Calculated properties

- hexagonal copper monoxide (CuO) [P63mc, no. 186]: PET-MAD-S 1.6 (machine-learned potential) modulus of rigidity (Hill average) 13.77 GPa, E_VRH 40.15 GPa, C11 162.0 GPa, C12 141.3 GPa, C13 154.1 GPa, C33 259.4 GPa; vs experimental value: CuO (C2/c): shear modulus = 47 GPa (polycrystal, measured elastic data extrapolated to full density), Young's modulus = 125 GPa (polycrystal, measured elastic data extrapolated to full density)
- tetragonal ZnPtZr2 [P4mm, no. 99]: MACE-MPA-0 (machine-learned potential) modulus of rigidity (Hill average) 38.84 GPa, E_VRH 105.7 GPa, C11 164.6 GPa, C12 105.7 GPa, C13 112.9 GPa, C33 142.5 GPa
- ScZr3Al12 [P4mm]: MACE-MPA-0 (machine-learned potential) modulus of rigidity (Hill average) 75.26 GPa, E_VRH 182.6 GPa, C11 189.9 GPa, C12 76.60 GPa, C13 58.72 GPa, C33 187.7 GPa
- CuAu-I ordered InGaAs2 [P-4m2]: PET-MAD-S 1.6+D3(BJ) (machine-learned potential) modulus of rigidity (Hill average) 32.12 GPa, E_VRH 81.84 GPa, relative total energy (Amm2 phase taken as zero) 4.54 meV atom⁻¹, ν (Hill average) 0.274, empirically estimated Vickers hardness 4.850 GPa, vL (polycrystal) 4.326 km s⁻¹
- HgZnSe2 [P3m1]: PBEsol (remark: doubtful) modulus of rigidity (Hill average) 18.22 GPa, E_VRH 49.28 GPa, C11 75.98 GPa, C12 45.05 GPa, C13 38.95 GPa, C33 106.5 GPa
- cubic PbHfO3 [Pm-3m]: PBE+U modulus of rigidity (Hill average) 84.64 GPa, E_VRH 216.2 GPa, C11 312.1 GPa, C12 86.94 GPa, C44 69.83 GPa
- monoclinic TiNb2HfSi8 [Cm, no. 8]: SevenNet-0 (machine-learned potential) modulus of rigidity (Hill average) 44.87 GPa, E_VRH 121.9 GPa, ν (Hill average) 0.359, vL (polycrystal) 5.951 km s⁻¹, isotropic aggregate VS 2.793 km s⁻¹, elastic Debye temperature θD 376.9 K
- Ge5Si7 [Cm]: Tersoff (force field) modulus of rigidity (Hill average) 55.37 GPa, E_VRH 137.3 GPa, ν (Hill average) 0.240, empirically estimated Vickers hardness 8.361 GPa, vL (polycrystal) 6.635 km s⁻¹, isotropic aggregate VS 3.880 km s⁻¹
- monoclinic Zn5MgO6 [Cm, no. 8]: rigid-ion Morse (force field) modulus of rigidity (Hill average) 37.55 GPa, E_VRH 103.7 GPa, ν (Hill average) 0.381, vL (polycrystal) 6.071 km s⁻¹, isotropic aggregate VS 2.664 km s⁻¹, elastic Debye temperature θD 394.5 K
- monoclinic Mo3ZrN4 [P2/m, no. 10]: MACE-MPA-0 (machine-learned potential) modulus of rigidity (Hill average) 152.7 GPa, E_VRH 398.3 GPa
- rhombohedral CuNi2Ru [R3m, no. 160]: MACE-MPA-0 (machine-learned potential) modulus of rigidity (Hill average) 89.96 GPa, E_VRH 235.5 GPa, C11 364.1 GPa, C12 161.2 GPa, C13 121.6 GPa, C33 323.2 GPa
- WC-type tungsten mononitride: CHGNet 0.3.0 (machine-learned potential) modulus of rigidity (Hill average) 72.20 GPa, E_VRH 202.3 GPa, C11 408.6 GPa, C12 265.1 GPa, C13 310.2 GPa, C33 521.3 GPa; vs experimental value: WN (phase not stated): Young's modulus = 390 GPa (single crystal)
- orthorhombic W3VSi4 [Pmm2, no. 25]: PET-OMAD-S (machine-learned potential) modulus of rigidity (Hill average) 90.31 GPa, E_VRH 236.2 GPa